Formula & Symmetry & Case & Method & Remark & Result & experimental value \\
\hline
LaPt$_{4}$ & I4/mmm & - & PBEsol & - & atomic volume 19 Å^3/atom & - \\
CaAuF$_{4}$ & I4/mcm & neutral gold vacancy (V$_\text{Au}$), relative to the pure elements, supercell of 24 atoms & PET-MAD-S 1.6 (machine-learned potential) & - & defect formation energy 0.4 eV & - \\
Sc2SiGeO7 & Imma & - & r2SCAN0 & - & photon energy at which the absorption coefficient reaches 10 μm⁻¹ 7.426 eV; reflectance R at λ = 589 nm 9.621 %; index of refraction at 589 nm 1.899; extinction coefficient κ (λ = 589 nm) 0.000; index of refraction at 193 nm 2.227; extinction coefficient κ (λ = 193 nm) 0.000 & - \\
Fe$_{4}$ZnGa(110) surface & C2/m & film thickness 7.0 Å & r2SCAN & - & mean NN distance 2.479 Å; film thickness t from the outermost nuclear positions 5.713 Å; minimum interatomic distance 2.453 Å & - \\
rhombohedral LAO & R-3c & - & HSE06 & - & computed largest eigenvalue gap in the neighborhood of the Fermi level 5.316 eV; computed E$_{LUMO}$ − E$_{HOMO}$ 5.316 eV & band gap = 5.6 eV (perovskite) \\
Pd3Te4 & R-3m & (10-11) surface, 10.5 Å film & PET-OMAD-S (machine-learned potential) & - & surface energy γ 0.7 J/m2 & - \\
In6P5As & Pm & Sn substituting for As, 1 in 4 & MACE-MPA-0 (machine-learned potential) & - & energy of substitution 1.1 eV & - \\
B20 CoSi & P213 & Cu substituting for Si, 1 in 16 & r2SCAN & - & energy of substitution 1.6 eV & - \\
keatite (SiO2) & P43212 & - & LDA & doubtful: it includes the strain energy of another functional's geometry & heat of formation -3.1 eV atom⁻¹ & SiO2 (P3221): formation enthalpy = -910.6 kJ/mol (298.15 K, CODATA key value) \\
La$_{5}$CS$_{4}$ & - & (110)-oriented slab, slab thickness ca. 13 Å, Miller indices {210} referred to the underlying cubic lattice & PBEsol & - & density of states within about 0.2 eV of the Fermi energy 0.435 states/eV per atom & - \\
Ba$_{2}$Bi$_{2}$S$_{5}$ & C2/m & - & r2SCAN+SOC & - & computed bandgap 1.1 eV & - \\
TaSn$_{3}$Te$_{4}$S$_{2}$Se$_{2}$ & Pm & - & r2SCAN & - & reflectance R at λ = 589 nm 35.38 %; index of refraction at 589 nm 3.240; extinction coefficient κ (λ = 589 nm) 1.441; index of refraction at 193 nm 1.472; extinction coefficient κ (λ = 193 nm) 2.315 & - \\
CuV$_{2}$F$_{12}$ & P-1 & 2D sheet, 2L & r2SCAN+D3(BJ) & - & total magnetic moment per atom 0.1 μB/atom & - \\
LaCo$_{2}$SiP & I4mm & - & HSE06 & - & total magnetic moment per atom 0.4 μB/atom & - \\
TaNi$_{4}$Ga(010) surface & C2/m & film thickness 3.9 Å & PET-OMat-S (machine-learned potential) & - & surface energy γ 2.3 J/m2 & - \\
Ti$_{2}$Nb & - & (001)-oriented slab, thickness ≈ 13 Å, Ta substituted for the outermost Ti & LDA & - & density of states within about 0.2 eV of the Fermi energy 1.222 states/eV per atom & - \\
Ta$_{2}$RuPt & I4/mmm & - & r2SCAN & - & a 4.068 Å; c lattice constant 7.697 Å; ρ$_{calc}$ 17.16 g/cm³; mean NN distance 2.800 Å; minimum interatomic distance 2.800 Å & - \\
Y$_{3}$Co$_{2}$Sn$_{3}$ & C2/m & - & AM05 & - & computed bandgap 0.0 eV & - \\
Nb$_{2}$O$_{2}$F$_{3}$ & C2/c & - & r2SCAN+rVV10 & - & heat of formation -3.0 eV atom⁻¹ & - \\
Al$_{2}$SiO$_{5}$ & Cmcm & - & optB86b-vdW & - & directionally averaged hole effective mass (harmonic mean) 2.147 mₑ & - \\
Zr$_{3}$Ti$_{3}$Ge$_{2}$P & P-62m & - & mBEEF & - & atomic volume 17 Å^3/atom & - \\
SrRh6GeAs3 & P-6m2 & neutral As vacancy, 33-atom cell & r2SCAN & - & average outward breathing displacement of the defect's nearest neighbours 0.059 Å; largest atomic shift in the host crystal 0.170 Å & - \\
In$_{2}$Al$_{3}$P$_{5}$ & C2 & - & PBEsol & - & heat of formation -0.4 eV atom⁻¹ & - \\
Sn2Se3 & R-3m & sheet, 3 layers & LDA & - & electron work function 5.3 eV & - \\